First-principles data

| Compound | Symmetry | Case | Theory | Remark | Result | experiment |
|---|---|---|---|---|---|---|
| Hf$_{2}$ZrN$_{4}$ | Cmcm, orthorhombic | - | r2SCAN | - | E$_{f}$ -1.86 eV atom⁻¹ | - |
| Na$_{2}$H(BH$_{4}$) | R3m, rhombohedral | - | r2SCAN | - | E$_{f}$ -0.31 eV atom⁻¹ | - |
| Fe$_{5}$Co | Cmmm, orthorhombic | - | r2SCAN | - | volume per atom 11.6 Å3/atom | - |
| Co3Ga2Ge | Cmmm | (010) surface | r2SCAN | - | vacuum work function 4.72 eV | - |
| AlB2-type BaGa2 | P6/mmm | - | r2SCAN+rVV10 | - | volume per atom 28.4 Å3/atom | - |
| PbGa$_{2}$O$_{4}$ | Ama2, orthorhombic | (111) slab | r2SCAN | - | surface energy σ 1.06 J/m^2 | - |
| NaLaMgH$_{6}$ | P3, trigonal | - | r2SCAN | the crystal is unstable | H$_{2}$ release energy 0.74 eV per molecule | - |
| hexagonal ZrO | - | - | r2SCAN | - | B$_{0}$ 211 GPa | - |
| MgSnN2 | I-42d | - | HSE06 | - | computed smallest direct gap 2.18 eV | MgSnN2 (alloy, Fm-3m): band gap 2.3 eV |
| Mn$_{5}$Ga$_{2}$Al | I4/mmm, tetragonal | (114) slab | r2SCAN | - | vacuum work function 4.52 eV | - |
| Y$_{3}$Ru$_{2}$Cd | P4/mmm, tetragonal | - | r2SCAN | - | volume per atom 21.8 Å3/atom | - |
| Sr$_{2}$Mn$_{2}$O$_{5}$ | Pbam, orthorhombic | - | HSE06 | - | volume per atom 12.5 Å3/atom | volume 12.58 Å³/atom (diffraction) |
| stannite Cu$_{2}$ZnSiTe$_{4}$ | I-42m, tetragonal | - | r2SCAN | - | volume per atom 26.6 Å3/atom | - |
| Ca$_{2}$Ni$_{3}$P$_{4}$ | P-4m2, tetragonal | - | r2SCAN | - | shear modulus 75 GPa; Young modulus 186 GPa | - |
| NaAgAs | Imm2, orthorhombic | - | r2SCAN | - | theoretical density 5.61 g cm⁻³; energy above the lowest-energy combination of other phases 43 meV/atom; E$_{coh}$ 2.57 eV atom⁻¹; Fermi-level density of states 0.18 per eV per atom | - |
| MnPd5 | P-62m | - | r2SCAN | - | E$_{f}$ -0.23 eV atom⁻¹ | - |